Calculated properties

With r²SCAN, we obtain for hexagonal Fe2CuAuO4 [#187] (ε_biax = +2.4% in the (0001) plane) a lattice parameter a of 3.104 Å, a lattice parameter c of 11.77 Å, a crystallographic density Dx of 7.375 g/cm³, a mean NN distance of 1.965 Å, a shortest Au–X distance (X in the first shell) of 2.048 Å and a longest Au–neighbour distance in the first coordination sphere of 2.048 Å. With r²SCAN, we obtain for MgNiC2O6 [R-3] a bulk modulus of 133 GPa. With AM05, we obtain for tetragonal MnRb2CsO4 [#121] (P = 1.5 GPa) a net spin moment of 0.25 Bohr magnetons per atom. With PBEsol, we obtain for a sheet of Cs2O an ionization energy of 1.93 eV. With MACE-MPA-0 (machine-learned potential), we obtain for cubic Laves phase Ir2Ca a V/N of 18.2 Å^3/atom. With PBEsol, we obtain for tetragonal Ag5Ti [#123] a reflectivity at 589 nm of 65.17 %, a n(589 nm) of 1.824, an imaginary part of the refractive index at 589 nm of 3.602, a n(193 nm) of 0.992 and an imaginary part of the refractive index at 193 nm of 1.646. Measurements on unstrained MgAl2O4 (Fd-3m) find a volume of 9.87 Å³/atom (diffraction). Calculations on MgAl2O4 spinel [Fd-3m] (-0.5% biaxial strain in the (110) plane) with PBEsol yield a V/N of 9.4 Å^3/atom. Calculations on monoclinic CuI2 [#12] with rev-vdW-DF2 yield a mean density of states in a window of roughly ±0.2 eV centred on EF of 0.541 states/eV per atom and an avg. Fermi velocity vF of 4.791 10⁵ m/s. With r²SCAN, we obtain for TaTi2C [Cmmm] a formation energy per atom of -0.50 eV per atom. With rev-vdW-DF2, we obtain for Ba2YInAg2S2Se4 [C2/m] a computed minimum vertical band gap of 0.504 eV. With HSE06, we obtain for trigonal In3AsSb2 [#164] (uniaxial strain ∥ [0001]: -0.8%) a mean density of states in a window of roughly ±0.4 eV centred on EF of 0.427 states/eV per atom. Calculations on tetragonal CrLiKO4 [#82] ((001) plane strained biaxially by +2%, remaining dimensions unchanged) with PBEsol (remark: doubtful) yield an electron band mass of 4.54 mₑ. With DD-r2SCANH, we obtain for trigonal AlInSrF6 [#149] (with the lattice vectors of CaInAlF6) a computed energy gap of 6.64 eV. Calculations on tetragonal Zn2CdMgSe4 [#121] with HSE06 yield a formation energy per atom of -0.97 eV per atom. With HSE06+BSE, we obtain for Na2TlNbO4 [I-42m] (+1% biaxial strain in the (110) plane) an exciton binding energy (lowest direct state) of 0.656 eV, a lowest dipole-allowed exciton energy of 4.039 eV and a n at 589 nm including e–h interaction of 2.169. With rMS-RPBEl, we obtain for trigonal ordered Mg0.5Hg0.5S [#156] a V/N of 25.0 Å^3/atom. Calculations on tetragonal AuMnAgAsTe4 [#82] with PET-OMat-S (machine-learned potential) yield a formation energy per atom of -0.02 eV per atom. With r²SCAN, we obtain for VSiP [P4/nmm] (on the lattice of TaSiP) a bulk modulus of 92 GPa. Calculations on orthorhombic Nb2TaC3 [#71] (P = 3 GPa) with r²SCAN yield a V/N of 11.1 Å^3/atom. Calculations on rhombohedral Cu3KRb2As2 [#166] with r²SCAN yield a median energy of optical excitations of 3.709 eV. With PBEsol, we obtain for orthorhombic Zn3Ni6V2Ta [#65] a mean density of states in a window of roughly ±0.4 eV centred on EF of 0.649 states/eV per atom, a VRH shear modulus G of 87.21 GPa, an E_VRH of 227.8 GPa, a ν (Hill average) of 0.306, a vL (polycrystal) of 5.677 km/s and a shear sound speed (polycrystalline) of 3.000 km/s. With r²SCAN, we obtain for PbSiAs2 [I-42d] (on the lattice of CdSiAs2) a mean density of states in a window of roughly ±0.2 eV centred on EF of 0.208 states/eV per atom. With r2SCAN+rVV10, we obtain for orthorhombic SnCdS [#63] (P = 1 GPa) a mean density of states in a window of roughly ±0.2 eV centred on EF of 0.245 states/eV per atom. Calculations on trigonal Sn2CaS3 [#164] (P = 4.5 GPa) with PBEsol (remark: doubtful: the gap is so narrow that the bands may be crossed or inverted) yield a computed energy gap of 0.12 eV. In the lab, TiBaO3 (P4mm) shows a Poisson's ratio of 0.34 (ceramic, 298 K, about 99% dense, ultrasonic), a longitudinal speed of sound of 5.5 km/s and a transverse speed of sound of 3160 m/s, or 3.16 km/s (298 K, poled ceramic, constant D). Calculations on cubic perovskite TiBaO3 with r²SCAN yield a ν (Hill average) of 0.230, a vL (polycrystal) of 7.474 km/s, a shear sound speed (polycrystalline) of 4.424 km/s and an elastic Debye temperature θD of 624.6 K. Calculations on Y3Sc3Al2N8 [R3m] with PET-OMAD-S (machine-learned potential) yield a lowest Γ-point phonon frequency excluding acoustic modes (imaginary reported as negative) of 65.58 cm^-1. With rVV10, we obtain for C18H14O2Se2 [P-1] a computed energy gap of 0.62 eV. With optPBE-vdW, we obtain for orthorhombic Cu7Ni2 [#71] (with the lattice vectors of Ag2Cu7) a computed energy gap of 0.00 eV. With HSE06, we obtain for trigonal ZnHg3Cd2S6 [#156] a formation energy per atom of -0.49 eV per atom. Calculations on tetragonal Zn4PbTe5 [#119] with MS0 yield a V/N of 31.4 Å^3/atom. With PET-OMat-S (machine-learned potential), we obtain for monoclinic InAg2Au2 [#15] (remark: without LO-TO splitting) a highest Γ-point phonon frequency of 148 cm^-1. With RS-DDH, we obtain for tetragonal Cu2ScLuO2Se2 [#99] (under uniaxial strain of -4.5% in the [110] direction, other dimensions fixed) a computed minimum vertical band gap of 2.320 eV and a median energy of optical excitations of 6.219 eV.